Computed values

formula & space group & system & functional & remark & result & measured \\
\hline
rutile O$_{2}$Ti & P4$_{2}$/mnm & +2.4% uniaxial strain along [001], other dimensions held & GGA-PBE & - & frequency of the lowest Γ-point optical mode (negative values denote imaginary frequencies) -170.4 cm-1; one-third of the trace of the high-frequency dielectric tensor 8.125; long-wavelength refractive index n$_{∞}$ averaged over polarisation directions 2.850 & unstrained O2Ti (rutile, P42/mnm): electronic permittivity 7.37 (weighted mean over directions), refractive index 2.584 (at 618 nm) \\
Ag$_{2}$F$_{7}$FeMn & Imma & - & PBE+U & - & ΔE$_{f}$ -2.23 eV/atom & - \\
S$_{2}$W & P6$_{3}$/mmc & +2% uniaxial strain along [11-20] & PBE+D3(BJ) & - & frequency of the lowest Γ-point optical mode (negative values denote imaginary frequencies) 28.13 cm-1 & - \\
CHfNZr & R3m & -1% biaxial strain in the (0001) plane & PW91 & doubtful: the k-mesh, or the interpolation on it, may be too coarse & mean density of states in a window of roughly ±0.2 eV centred on E$_{F}$ 0.244 states/eV per atom; Fermi velocity averaged over the Fermi surface 8.399 10⁵ m/s & - \\
Si$_{2}$TaTi & Pm & - & PET-MAD-S 1.6 (machine-learned potential) & - & ΔE$_{f}$ -0.38 eV/atom & - \\
CGePb$_{4}$Sn$_{2}$ & Pm & - & GGA-PBEsol & without LO-TO splitting & highest Γ-point phonon frequency 537 cm-1 & - \\
HfS2 & - & sheet, +2% uniaxial strain along a shortest lattice vector, other dimensions held & RPBE & - & calculated electronic band gap 1.50 eV & - \\
C$_{2}$TaZr & Imma & - & MACE-MPA-0 (machine-learned potential) & - & volume per atom 12.0 A^3/atom & - \\
Na & Im$\bar{3}$m & - & r²SCAN+SOC & - & mean density of states in a window of roughly ±0.2 eV centred on E$_{F}$ 0.440 states/eV per atom; Fermi velocity averaged over the Fermi surface 11.21 10⁵ m/s & - \\
FeSi-type RuSi & P2$_{1}$3 & - & HSE06@PBE & doubtful: the step to a band edge, which was taken from another method's bands, may not hold here & calculated smallest direct gap 0.569 eV & band gap 0.31 eV (activated resistivity) \\
CuF$_{8}$K$_{4}$Mn & P4/mmm & - & PBE+U & - & volume per atom 16.7 A^3/atom & - \\
AsMo & P6$_{3}$/mmc & - & r²SCAN & - & volume per atom 16.2 A^3/atom & - \\